Computed values

magnesium mercury telluride MgHg2Te3 (space group P3m1, trigonal)
functional: PET-OMAD-S (machine-learned potential)
remark: without LO-TO splitting
ω_max(Γ): 258 cm-1

hcp ruthenium (space group P63/mmc, hexagonal), at 4 GPa
functional: GFN1-xTB (tight binding)
volume: 13.8 Å3/atom
expt.: Ru (P63/mmc) at ambient pressure: volume = 13.55 Å³/atom (diffraction)

6R-calcium disilicide (space group R-3m, rhombohedral)
functional: DFT (PBEsol)
volume: 21.3 Å3/atom
expt.: CaSi2 (P-3m1): volume = 22.25 Å³/atom (diffraction)

SnSi3CGe3 (space group Pmm2, orthorhombic)
functional: DFT (PBEsol)
volume: 19.2 Å3/atom

molybdenum chromium nitride Mo3CrN4 (space group P-6m2, hexagonal), +1.6% biaxial strain in the (0001) plane, other dimensions held
functional: DFT (PBEsol)
density of states within about 0.2 eV of the Fermi energy: 0.542 states/eV per atom
strain energy per atom: 12.38 meV atom⁻¹
average in-plane stress (tensile positive): 12.55 GPa

bismuth ruthenium titanium oxide Bi2RuTiO6 (space group R3, rhombohedral)
functional: HSE06 hybrid DFT
computed lowest direct band-gap energy E_dir: 1.720 eV

HfZrS4 (space group P-4m2)
functional: HSE06@PBE
computed band-gap energy: 1.78 eV

B2NP (space group R3m), +1.5% biaxial strain in the (0001) plane, other dimensions held
functional: PET-OMAD-S (machine-learned potential)
lowest optical phonon frequency at Γ (imaginary shown as negative): 291.9 cm-1